crystal	space group	case	experiment	functional	remark	result
Mo₇W₅	P2/m, monoclinic	-	-	MS2	doubtful	density of states within about 0.4 eV of the Fermi energy 0.526 states/eV per atom
AlTeS	P21/c	+1.5% shear strain between [010] and [001]	-	HSE06	-	computed VBM–CBM gap 0.00 eV
Cu6GaSb	Pmm2	-	-	PBEsol+D3	-	density of states within about 0.2 eV of the Fermi energy 0.270 states/eV per atom
cubic CaO₃Si perovskite	Pm3̄m, cubic	-4.5% uniaxial strain along [001], other dimensions held	-	TASK	-	hole conductivity effective mass (directional harmonic mean) 0.932 mₑ
O₄SnSr₂	I4/mmm, tetragonal	at 15 GPa	O4SnSr2 (Cmce) at ambient pressure: optical gap 4.6 eV (roughly, at an unstated temperature, by optical absorption)	HSE06	-	computed direct band gap 5.818 eV
C7H9NO2S	P1	at 2 GPa	C7H9NO2S (P1) at ambient pressure: volume 10.14 Å³/atom (295 K, diffraction)	r2SCAN+D3(BJ)	-	V/N 8.5 Å^3/atom
Cs₃Se₄Ta	I4̄2m, tetragonal	-	-	HSE06	-	E_f -1.22 eV/atom
AgCoCuSn	Pmmm, orthorhombic	+3% shear strain between [010] and [100]	-	SG4	without LO-TO splitting	ω_max(Γ) 228 cm-1
CO₂	Pbcn, orthorhombic	at 3 GPa	-	TASK	-	computed VBM–CBM gap 9.14 eV
Bi₃Sb₂Se₂	C2/m, monoclinic	-	-	PBEsol	-	density of states within about 0.2 eV of the Fermi energy 0.312 states/eV per atom
STe₇V₂W₂	P3m1, trigonal	+1% biaxial strain in the (0001) plane	-	r2SCAN+rVV10	-	density of states within about 0.4 eV of the Fermi energy 0.229 states/eV per atom; spin polarisation of the electronic states near the Fermi level 12.27 %; maximum local spin moment 1.199 μB; strain energy 2.219 meV/atom; half-trace of the in-plane stress tensor (compression negative) 1.451 GPa
GeMn₃	Pm3̄m, cubic	spins 120° order	GeMn3 (D0_22, I4/mmm): saturation moment per atom 0.23 μB (298 K, composition Mn3.4Ge)	LDA	-	magnetic moment 0.00 μB/atom
C₈CoFeLa₆	P1̄, triclinic	-	-	PBEsol+DMFT	-	highest long-lived on-site d-electron moment in the paramagnetic (PM) phase 0.704 μB; max. instantaneous d moment 1.796 μB; m*/m_band 1.489
C₁₈H₈N₄O₂	P2₁/c, monoclinic	at 1 GPa	-	HSE06+D3(BJ)	-	computed direct band gap 2.567 eV
wurtzite ZnTe	P63mc	-	ZnTe (F-43m): Poisson's ratio 0.3, longitudinal speed of sound 3.8 km/s (298 K), Debye temperature 223 K	PET-OMat-S+D3(BJ) (machine-learned potential)	-	single-crystal elastic constant C44 16.63 GPa; polycrystalline Poisson's ratio ν (Hill average) 0.318; aggregate compressional wave velocity VP 3.676 km/s; transverse elastic wave velocity in the polycrystal 1.898 km/s; Debye temperature from elastic constants 207.8 K
F₁₂NiTa₂	P1̄, triclinic	-	-	r²SCAN	-	maximum local spin moment 1.775 μB
HgInPSe	R3m	-	-	HSE06	doubtful: it includes the strain energy of another functional's geometry	E_f -0.33 eV/atom
AlBP₂	R3m, rhombohedral	on the lattice of AlBAs2	-	HSE06	-	computed VBM–CBM gap 1.87 eV
Fe₅Ge₂	Ibam, orthorhombic	+1% biaxial strain in the (001) plane	-	PBEsol	-	longest Fe–X distance (X = first-shell neighbor) 2.883 Å; strain along the (001) plane normal -1.105 %
SbTe	Fm-3m	on the lattice of AsTe	-	LDA	-	density of states within about 0.2 eV of the Fermi energy 0.504 states/eV per atom; mean Fermi velocity ⟨vF⟩ 15.64 10⁵ m/s
NbRh₂Zn	I4/mmm, tetragonal	+1.8% shear strain between [001] and [110]	-	r2SCAN-L	-	density of states within about 0.2 eV of the Fermi energy 0.393 states/eV per atom; mean Fermi velocity ⟨vF⟩ 5.421 10⁵ m/s; strain energy 1.514 meV/atom; σ_shear 1.823 GPa
Ca₂O₄Sn	Pbam, orthorhombic	+3% biaxial strain in the (001) plane, other dimensions held	-	PET-MAD-S 1.6 (machine-learned potential)	-	strain energy 20.07 meV/atom; half-trace of the in-plane stress tensor (compression negative) 7.729 GPa
C₃H₆N₁₀Te₃	P1, triclinic	at 2 GPa	-	rVV10	-	V/N 11.8 Å^3/atom
CuInSnTe₄	I4̄, tetragonal	-	-	evGW0@r2SCAN	-	computed direct band gap 1.066 eV
C₃Ge₄Si	I4̄2m, tetragonal	+4.5% biaxial strain in the (100) plane	-	r²SCAN	-	V/N 14.9 Å^3/atom
AlAs₄B₂Ga	Ima2, orthorhombic	-	-	HSE06	-	mass density 4.798 g/cm^3; avg. NN distance rNN 2.186 Å; cell parameter a 7.405 Å; b 7.488 Å; length of lattice vector c 10.44 Å
AlB2-type B₂V	P6/mmm, hexagonal	on the lattice of MnB2	unstrained B2V (P6/mmm): band gap 0 eV (a metal, no gap)	PBEsol+DMFT	-	computed VBM–CBM gap 0.00 eV
CoCu4Ti7	Cmm2	-	-	MACE-MPA-0 (machine-learned potential)	-	E_f 0.01 eV/atom
BiHInRb	R3m, rhombohedral	-	-	HSE12s	doubtful	hole conductivity effective mass (directional harmonic mean) 0.073 mₑ
NbZrPt2S8	C2/m	-	-	OFR2	-	density of states within about 0.4 eV of the Fermi energy 0.252 states/eV per atom
CaGe₂PdRu	I4̄m2, tetragonal	-	-	MACE-MPA-0 (machine-learned potential)	-	bulk modulus B 92 GPa
Co2PtNi2Al5	P4mm	P4mm order with 27% unlike pairs	-	mBEEF	doubtful: it includes the strain energy of another functional's geometry	ΔE relative to the P4mm ordered structure (9% unlike pairs) 4.273 meV/atom